Formula & Symmetry & Case & expt. & Theory & Remark & Result \\
\hline
niobium tungsten tantalum carbide Nb$_{2}$WTaC$_{4}$ & Cm & - & - & r²SCAN & - & electron-phonon resistivity at 300 K 89.5 micro-ohm cm \\
Ga$_{2}$NSb & Pmc2$_{1}$ & uniaxially strained by +1.2% along [100] & - & GGA-PBEsol & - & density of states within about 0.2 eV of the Fermi energy 0.210 states/eV per atom; total energy per atom referenced to zero strain 0.619 meV/atom; uniaxial stress (tension positive) 0.878 GPa \\
LaPt3 & Pm-3m & - & - & GGA-PBEsol & - & calculated energy gap 0.00 eV \\
MgScAuCu intermetallic & F$\bar{4}$3m & - & - & GGA-PBEsol & - & Debye temperature Θ$_{D}$ from the average sound velocity 282.8 K \\
VW intermetallic & Fd$\bar{3}$m & +1.5% isotropic strain within the (111) plane & - & HSE & without LO-TO splitting & top zone-centre optical mode 300 cm⁻¹ \\
titanium vanadium molybdenum carbide Ti$_{6}$VMoC$_{4}$ & R3m & - & - & GGA-PBEsol & - & c$_{33}$ 305.1 GPa; c$_{44}$ 40.88 GPa; polycrystalline Poisson's ratio ν (Hill average) 0.360; longitudinal wave velocity of the polycrystalline aggregate 6.667 km s⁻¹; shear sound speed (polycrystalline) 3.115 km s⁻¹; Debye temperature Θ$_{D}$ from the average sound velocity 450.6 K \\
In$_{2}$Al$_{4}$N$_{5}$P & P3m1 & - & - & HSE & - & calculated energy gap 0.00 eV \\
manganese nitride MnN & P$\bar{6}$2m & - & - & DFT-LDA & doubtful & volume 8.2 Å3/atom \\
ZnAl2TiO6 & R3 & - & - & r²SCAN & - & heat of formation -2.95 eV/atom \\
Ta2NbMoP4 & P3m1 & - & - & r2SCAN+SOC & - & heat of formation -0.95 eV/atom \\
Ni$_{2}$BiPTe$_{2}$ & Pm & - & - & HSE & - & density of states within about 0.4 eV of the Fermi energy 0.351 states/eV per atom \\
V$_{3}$Zn intermetallic & P4/mmm & - & - & DFT-LDA & - & c$_{13}$ 144.7 GPa; c$_{33}$ 235.4 GPa; c$_{44}$ 38.96 GPa; polycrystalline Poisson's ratio ν (Hill average) 0.368; longitudinal wave velocity of the polycrystalline aggregate 6.006 km s⁻¹; shear sound speed (polycrystalline) 2.745 km s⁻¹ \\
silver copper titanium sulfide Ag$_{2}$Cu$_{2}$TiS$_{4}$ & I$\bar{4}$2m & - & - & HISS & - & volume 20.3 Å3/atom \\
ScRhZn$_{2}$Cd$_{2}$ intermetallic & Imm2 & - & - & HSE12 & - & calculated energy gap 0.25 eV \\
BSe & R$\bar{3}$m & - & - & r2SCAN+D3(BJ) & - & volume 16.2 Å3/atom \\
Nb8Cu2AlIn & P422 & - & - & HSE & - & density of states within about 0.4 eV of the Fermi energy 0.620 states/eV per atom; modulus of rigidity (Hill average) 76.99 GPa; VRH Young's modulus 200.9 GPa; highest Γ-point phonon frequency of the simulation cell 431.0 cm⁻¹; alloy formation enthalpy from the I422 parent compounds Nb$_{4}$CuIn and Nb$_{4}$CuAl -13.63 meV/atom; polycrystalline Poisson's ratio ν (Hill average) 0.304 \\
RuO2 & P42/mnm & +2% biaxial strain in the (110) plane & unstrained RuO2 (P42/mnm): volume = 10.46 Å³/atom (diffraction) & GGA-PBEsol & - & volume 10.6 Å3/atom \\
BaMoO4 & I41/a & on the lattice of PbMoO4 & - & r²SCAN & - & mean NN distance 1.906 Å; mean bond length between the Ba site and its 8 nearest neighbours 2.640 Å \\
β-Sn & - & uniaxially strained by +1% along [001] & unstrained Sn (white tin, I41/amd): density = 7.3 g/cm³ (293 K); unstrained Sn (β tetragonal, I41/amd): a = 5.831 Å & r²SCAN & - & a-axis lattice constant 5.851 Å; unit-cell parameter c 3.237 Å; theoretical density 7.115 g/cm3; mean NN distance 3.035 Å; min. Sn–1NN distance 3.035 Å; longest center-to-vertex distance in the Sn coordination polyhedron 3.237 Å \\
MoNbAl$_{2}$ intermetallic & P4/mmm & - & - & OFR2 & - & volume 15.7 Å3/atom \\
Cr3Si-type Mo$_{3}$Pt & - & - & - & DFT-LDA & - & heat of formation -0.13 eV/atom \\
barium osmium bismuth oxide Ba$_{2}$OsBiO$_{6}$ & R$\bar{3}$ & under an applied pressure of 1.5 GPa & - & GGA-PBEsol & not the ground state & volume 15.0 Å3/atom \\
stannite Cu$_{2}$CdGeSe$_{4}$ & - & - & - & GGA-PBEsol & - & heat of formation -0.31 eV/atom \\
AlPO2S2 & P1 & - & - & HSE & - & calculated minimum direct energy gap 4.975 eV \\
ordered Ga$_{0.75}$Al$_{0.25}$As & Amm2 & - & - & HSE & - & volume 22.9 Å3/atom \\
francium magnesium telluride Fr$_{2}$MgTe$_{2}$ & Ibam & - & - & HSE & - & calculated minimum direct energy gap 2.845 eV \\
Ti$_{3}$GeO$_{8}$ & Pmmm & - & - & HSE & - & calculated minimum direct energy gap 3.039 eV \\
V$_{3}$Ag$_{2}$ intermetallic & Fmmm & - & - & r2SCAN+SOC & - & density of states within about 0.4 eV of the Fermi energy 0.774 states/eV per atom \\
Al2GeTe & I-42d & - & - & r²SCAN & doubtful & conduction-band effective mass 0.33 m0 \\
Hf$_{3}$TiCN$_{3}$ & Pmmm & - & - & GGA-PBEsol & - & heat of formation -1.66 eV/atom \\
SrMgAl4 & P6/mmm & +2% uniaxial strain along [11-20], other dimensions held & - & rVV10 & - & calculated energy gap 0.00 eV \\
hafnium germanide Hf$_{2}$Ge & I4/mcm & uniaxially strained by +0.5% along [110] & - & r²SCAN & - & lowest q = 0 optical phonon frequency ν$_{opt}$ (minus sign if imaginary) 92.01 cm⁻¹ \\